DFT results

At the GGA-PBE level, 2H-CuGaO2 (#194) shows a V/N of 11.4 A^3/atom. When CuGaO2 (R-3m) is measured, the volume is 11.32 Å³/atom (diffraction).
At the PET-OMAD-S (machine-learned potential) level, CsKNa2Se2 (#115) shows a V/N of 35.1 A^3/atom.
According to EAM (force field), Ni12Pd2Pt (#12) has a V/N of 11.8 A^3/atom.
According to GGA-PBE, ordered Si0.5Sn0.125Ge0.375 (#6) has a V/N of 23.4 A^3/atom.
At the GGA-PBE level, B3GaIn2N3P3 (#157) shows a V/N of 13.4 A^3/atom.
According to PET-OMat-S (machine-learned potential), C15 Zn2Zr (#227) has a V/N of 17.0 A^3/atom. In the lab, Zn2Zr (Fd-3m) shows a volume of 16.86 Å³/atom (diffraction).
According to GGA-PBEsol, AlAsInSb (#160) has a V/N of 22.8 A^3/atom.
At the LDA level, S2Sc2Se (#119) shows a V/N of 22.8 A^3/atom.
According to GFN1-xTB (tight binding), ordered Si0.5Ge0.5 (#40) has a V/N of 23.1 A^3/atom.
At the r²SCAN level, bcc Sn (remark: doubtful) shows a V/N of 26.9 A^3/atom. When Sn (I41/amd) is measured, the volume is 27.06 Å³/atom (298 K, diffraction).
At the CHGNet 0.3.0 (machine-learned potential) level, Pt8Ti (#139) shows a V/N of 15.6 A^3/atom. Experiment gives Pt8Ti (I4/mmm) a volume of 14.96 Å³/atom (diffraction).
According to SevenNet-l3i5 (machine-learned potential), AlO4P (#4) has a V/N of 16.4 A^3/atom. In the lab, AlO4P (P3221) shows a volume of 12.88 Å³/atom (298 K, diffraction).